First-principles data

- divanadium trisulfide [R3̄c, rhombohedral], external pressure of 4 GPa: HSE06 volume 14.6 Å³/atom
- calcium zirconium trioxide [R3c, rhombohedral]: PET-OMAD-S (machine-learned potential) volume 13.0 Å³/atom [expt.: CaZrO3 (Pm-3m): volume 12.99 Å³/atom (diffraction)]
- plumbic oxide [Pnnm, orthorhombic], external pressure of 1.5 GPa: LDA volume 13.6 Å³/atom [expt.: PbO2 (P42/mnm) at ambient pressure: volume 13.87 Å³/atom (diffraction)]
- Hf₅Cu [P4/mmm, tetragonal]: HSE06 volume 21.0 Å³/atom
- PdNi₂InSb [P3m1, trigonal], external pressure of 5 GPa: AM05 volume 15.5 Å³/atom
- CuSc₂O [R3m, rhombohedral], +1.5% isotropic strain within the (0001) plane: SevenNet-0 (machine-learned potential) volume 14.2 Å³/atom
- Zr2Ga [I4/mcm]: HISS volume 20.4 Å³/atom [expt.: volume 20.39 Å³/atom (diffraction)]
- BAl₅N₄P₂ [P3m1, trigonal]: PBEsol volume 12.1 Å³/atom
- Cu₆Ga₂N [Fm3̄m, cubic]: LDA volume 11.5 Å³/atom
- LaNiAs [P6₃/mmc, hexagonal]: TM volume 20.0 Å³/atom
- CdLaYAl [F-43m]: r2SCAN volume 27.1 Å³/atom
- ordered Ge₀.₅Si₁.₅C₃ [Cm, monoclinic], external pressure of 5 GPa: GFN1-xTB (tight binding) (remark: doubtful: it relaxed to a cell whose proportions differ from the given one's by over 8%) volume 10.2 Å³/atom
- LaBiTiAlO₆ [R3, rhombohedral]: HSE03 volume 11.7 Å³/atom
- HP1-silicon(IV) sulfide, +1.6% [010] uniaxial strain: HSE06+D3 volume 24.0 Å³/atom [expt.: unstrained SiS2 (I-42d): volume 21.34 Å³/atom (diffraction)]
- NbWAl [Imma, orthorhombic]: PBEsol volume 16.3 Å³/atom
- Ga₂AlBN₄ [P3m1, trigonal]: r²SCAN+SOC volume 9.8 Å³/atom